Calculations on K3AgCr2O8 [P-3m1] (shear strain of +3.38% between the [0001] and [1-100] directions) with PBE (remark: doubtful) yield a hole mass (harmonic mean over directions) of 7.001 m_e.
Calculations on CuGaSe2 [Pmn21] with LDA yield a lattice constant a of 3.941 Å, a lattice constant b of 7.796 Å, a lattice constant c of 5.510 Å, a density of 5.713 g/cm³, a mean distance to the nearest neighbour of 2.350 Å and a shortest distance from Ga to its first shell of neighbours of 2.338 Å. Experimentally, CuGaSe2 (chalcopyrite, I-42d) has a density of 5.56 g/cm³.
Calculations on bcc Bi with CHGNet 0.3.0 (machine-learned potential) yield a volume of 32.3 Å³ per atom. As measured, Bi (R-3m) has a volume of 35.38 Å³/atom (diffraction).
With PET-OMat-S (machine-learned potential), we obtain for Pt2GeSi [Pmma] a lowest optical phonon at the zone centre (negative if imaginary) of 39.72 cm⁻¹.